orthorhombic Ca5In2Sb6 (space group Pbam) by r²SCAN => mean atomic volume 30.8 Å³/atom
monoclinic K2HfSe3 (space group C2/c) by r2SCAN+rVV10 => mean atomic volume 31.2 Å³/atom
trigonal LiSbTeO6 (space group P312) by r2SCAN+rVV10 => mean atomic volume 11.9 Å³/atom
tetragonal Hf2Nb4Ag (space group I4/mmm) by r²SCAN => mean atomic volume 19.0 Å³/atom
Ba3Sr2Ge3 (space group P1) by r²SCAN => mean atomic volume 36.0 Å³/atom
cubic CaHgBi (space group F-43m) by GGA-PBEsol => mean atomic volume 30.3 Å³/atom
tetragonal Ba2HfO4 (space group I4/mmm) by HSE => mean atomic volume 16.7 Å³/atom
monoclinic RbKWO4 (space group C2/m) by r²SCAN => mean atomic volume 19.3 Å³/atom
cubic OsBe4Si (space group F-43m) by r²SCAN => mean atomic volume 9.0 Å³/atom
rhombohedral AgBiTe2 (space group R-3m) by r2SCAN+rVV10 => mean atomic volume 29.0 Å³/atom [observed: AgBiTe2 (P-3m1): volume = 29.89 Å³/atom (diffraction)]
rhombohedral PtHfSe2S2 (space group R-3m) by r2SCAN+D4 => mean atomic volume 23.1 Å³/atom
Tm2Cd2Zn15 (space group R-3m) by r²SCAN => mean atomic volume 15.9 Å³/atom
orthorhombic RbLiBr2 (space group Cmcm) by r²SCAN => mean atomic volume 31.7 Å³/atom [observed: volume = 31.56 Å³/atom (diffraction)]
monoclinic Na3VF6 (space group C2/m) by r2SCAN+U => mean atomic volume 12.7 Å³/atom [observed: Na3VF6 (P21/c): volume = 12.56 Å³/atom (diffraction)]
monoclinic CsInBr3 (space group P21/c) by r2SCAN+rVV10 => mean atomic volume 40.5 Å³/atom
Th2ZrH6 (space group P-62m) by r²SCAN => mean atomic volume 11.2 Å³/atom
orthorhombic Ba2CaI6 (space group Immm) by r2SCAN+rVV10 => mean atomic volume 44.0 Å³/atom
orthorhombic Hf2GeO6 (space group Imm2) by r²SCAN => mean atomic volume 11.2 Å³/atom
rhombohedral RbCdScTe3 (space group R-3m) by r²SCAN => mean atomic volume 34.9 Å³/atom
cubic RbCl3 (space group Pa-3) by r2SCAN+rVV10 => mean atomic volume 31.3 Å³/atom
CaBe2Zn2P3 (space group R-3m) by r²SCAN => mean atomic volume 16.7 Å³/atom
AgCdAl8 (space group R3m) by GGA-PBEsol => mean atomic volume 16.7 Å³/atom
orthorhombic PbBiO2Br (space group Cmcm) by HSE => mean atomic volume 21.0 Å³/atom
orthorhombic MgThO3 (space group Pnma) by r²SCAN => mean atomic volume 12.3 Å³/atom